| formula | symmetry | case | experiment | theory | remark | highest optical phonon frequency at Γ [cm-1] |
|---|---|---|---|---|---|---|
| triclinic Sn₂S₃Se | #2 | (100) plane strained biaxially by +0.8% | - | CHGNet 0.3.0+D3(BJ) (machine-learned potential) | without LO-TO splitting | 279 |
| Hf3Mn2In | Cmmm | - | - | r²SCAN | doubtful: a missing or small moment may come from starting with too little spin, or none; without LO-TO splitting | 237 |
| cubic PtRhMnSc | #216 | - | - | r²SCAN | without LO-TO splitting | 251 |
| trigonal Ga₅InP₄As₂ | #156 | using the InAl₅P₄As₂ cell parameters | - | PBEsol | without LO-TO splitting | 368 |
| akimotoite (MgSiO₃) | - | uniaxial strain ε = +0.75% along [11̄00] | unstrained MgSiO3 (R-3): highest zone-centre phonon = 802 cm⁻¹ (powder, 293 K, Raman spectroscopy) | PBEsol | without LO-TO splitting | 772 |
| rhombohedral Al₂Ga₅P₃Sb₄ | #160 | - | - | PET-OMAD-S (machine-learned potential) | without LO-TO splitting | 420 |
| monoclinic InCu₂ | #15 | under biaxial strain of +2.4% in the (010) plane, other dimensions fixed | - | r²SCAN | without LO-TO splitting | 185 |
| V5Ni | P2/m | +1.5% biaxial strain in the (001) plane, other dimensions held | - | MEAM (force field) | without LO-TO splitting | 299 |
| rhombohedral PbZnF₆ | #148 | - | - | PBEsol | without LO-TO splitting | 522 |
| cubic CuNi₄Sc | #216 | P = 2 GPa | - | HSE06 | without LO-TO splitting | 398 |
| MgCd2S3 | P3m1 | - | - | HSE06 | without LO-TO splitting | 376 |
| cubic IrAsTe | #198 | - | - | PBEsol | without LO-TO splitting | 247 |
| trigonal GeBi₄Te₇ | #164 | (0001) plane strained biaxially by -3% | - | LDA | without LO-TO splitting | 162 |
| orthorhombic MoTa₅ | #65 | - | - | r²SCAN | without LO-TO splitting | 203 |
| ullmannite-type BiIrS | - | - | highest zone-centre phonon = 328.8 cm⁻¹ (single crystal, 295 K, Raman) | r²SCAN | without LO-TO splitting | 329 |
| Cd2SnTe2Se2 | P2 | at 6 GPa | - | PBEsol | without LO-TO splitting | 220 |
| orthorhombic PdNa₂F₃Br | #38 | - | - | PBEsol | without LO-TO splitting | 521 |
| Cu2CaGeS4 | I-42m | - | - | PBEsol | without LO-TO splitting | 387 |
| chalcopyrite ZnGeSb₂ | - | (001) plane strained biaxially by -3% | - | PET-OMAD-S (machine-learned potential) | without LO-TO splitting | 227 |
| cubic SnIrTiLi | #216 | using the LiHfIrSn cell parameters | - | AM05 | without LO-TO splitting | 379 |
| MgCdZnO3 | R3m | - | - | HSE06 | without LO-TO splitting | 590 |
| cubic InNaCs₂H₆ | #225 | - | - | PBEsol+D3(BJ)-ATM | without LO-TO splitting | 1373 |
| RbLi2Sb | R-3m | - | - | LDA | without LO-TO splitting | 412 |
| zircon-type VBiO₄ | - | uniaxial strain ε = +0.8% along [100] | unstrained VBiO4 (I41/amd): highest zone-centre phonon = 858 cm⁻¹ (Raman) | PBEsol | without LO-TO splitting | 859 |
| tetragonal NiCoCu₁₀ | #139 | - | - | PBEsol | without LO-TO splitting | 272 |
| rhombohedral Ga₃InPAs₃ | #160 | uniaxially strained by +3% along [11̄00], zero transverse strain | - | PBEsol | without LO-TO splitting | 318 |
| rhombohedral InGeTe | #166 | using the InSnTe cell parameters | - | LDA | without LO-TO splitting | 227 |
| Mo4W5 | P-3m1 | +3% shear strain between [1-100] and [0001] | - | EAM (force field) | without LO-TO splitting | 257 |
| Rb2La2SSe3 | P3m1 | - | - | r²SCAN | without LO-TO splitting | 234 |
| hexagonal ZrTiB₄ | #191 | - | - | PET-OMAD-S (machine-learned potential) | without LO-TO splitting | 806 |
| cubic Al₄NbMg | #216 | - | - | HSE06 | without LO-TO splitting | 528 |
| monoclinic Zn₂Mg₄S₄TeSe | #8 | shear strain of +1.5% between the [001] and [010] directions | - | PBEsol | without LO-TO splitting | 349 |